DFT results

Formula	Space group	Case	Method	Remark	Result	expt.
Al1 Mo2 Ru1	P4mm, tetragonal	at the lattice parameters of Mo2RuCu	DFT-LDA	-	density of states N(E) averaged over approximately EF ± 0.2 eV 0.768 states/eV per atom; average Fermi velocity 3.318 10⁵ m/s	-
Rb3K3TeS2Se3	R3	-0.75% uniaxial strain along [1-100]	HSE06 hybrid DFT	-	calculated bandgap energy 1.79 eV	-
Ca2 Ga1 N1 Pt1	P4/mmm, tetragonal	-	PET-OMat-S (machine-learned potential)	without LO-TO splitting	highest-frequency Γ mode without LO–TO splitting 766 cm^-1	-
Ba2 Cu3 O6 Sr1	C2/m, monoclinic	+0.8% biaxial strain parallel to (100)	r2SCAN meta-GGA	-	calculated bandgap energy 0.00 eV	-
As2 Ca1 In2	R-3m, rhombohedral	-	HSE06 hybrid DFT	-	calculated minimum direct band gap 0.370 eV	-
face-centered cubic ruthenium	-	-	HSE12s	-	calculated bandgap energy 0.00 eV	Ru (P63/mmc): band gap 0 eV (a metal, no gap)
TaNbBi2O10	Amm2	-	N12	doubtful: it includes the strain energy of another functional's geometry	ΔEf -1.60 eV/atom	-
As2 Li1 Ni2	Fmmm, orthorhombic	-	DFT (PBEsol)	-	V/N 15.0 Å3/atom	-